Calculated properties

When K10N3I (No. 187) is calculated with PW91, the compression modulus is 14 GPa. Experimentally, C (Fd-3m) has a bulk modulus of 443 GPa (diamond, polycrystal, CVD diamond). When carbon (No. 227) is calculated with PET-OMat-S (machine-learned potential), the compression modulus is 424 GPa. Experiment gives Pd (Fm-3m) a bulk modulus of 190 GPa (powder, X-ray diffraction in a diamond anvil cell to 80 GPa). We ran r2SCAN+rVV10 on face-centered cubic palladium and found that its compression modulus is 196 GPa. When ordered InP0.5Sb0.5 (No. 156) is calculated with MACE-MPA-0 (machine-learned potential), the compression modulus is 50 GPa. As measured, GeO2 (P3221) has a bulk modulus of 39.1 GPa (quartz structure, isothermal, neutron diffraction compression). When α-quartz GeO2 (P3221) is calculated with PBE, the compression modulus is 37 GPa. When MnCo7 (P4/mmm) is calculated with MEAM (force field), the compression modulus is 192 GPa. When ordered Zr0.25Ti0.75Si (No. 47) is calculated with PET-OMAD-S (machine-learned potential), the compression modulus is 127 GPa. We ran LDA on TlGa2P3 (I-4m2) (on the lattice of TlIn2P3) and found that its compression modulus is 34 GPa. When Zn3InScO6 (No. 160) is calculated with SevenNet-0 (machine-learned potential), the compression modulus is 138 GPa. When BaPbZr2O6 (No. 65) is calculated with MACE-MPA-0 (machine-learned potential), the compression modulus is 148 GPa. We ran CHGNet 0.3.0 (machine-learned potential) on ordered Hf0.5Zr0.5MoO4 (No. 21) and found that its compression modulus is 122 GPa. When Nb3V2CN4 (No. 38) is calculated with PET-MAD-S 1.6 (machine-learned potential), the compression modulus is 266 GPa. We ran SevenNet-0 (machine-learned potential) on InGa3Al2Sb6 (No. 156) and found that its compression modulus is 42 GPa. When ordered AlSe0.75S0.25 (No. 156) is calculated with SevenNet-0+D3(BJ) (machine-learned potential), the compression modulus is 24 GPa. In experiments on Cu (Fm-3m), the bulk modulus is 137 GPa (300 K). When Cu (Fm-3m) is calculated with RPBE, the compression modulus is 125 GPa. When ordered PbHf0.5Zr0.5O3 (No. 160) is calculated with PBE, the compression modulus is 124 GPa.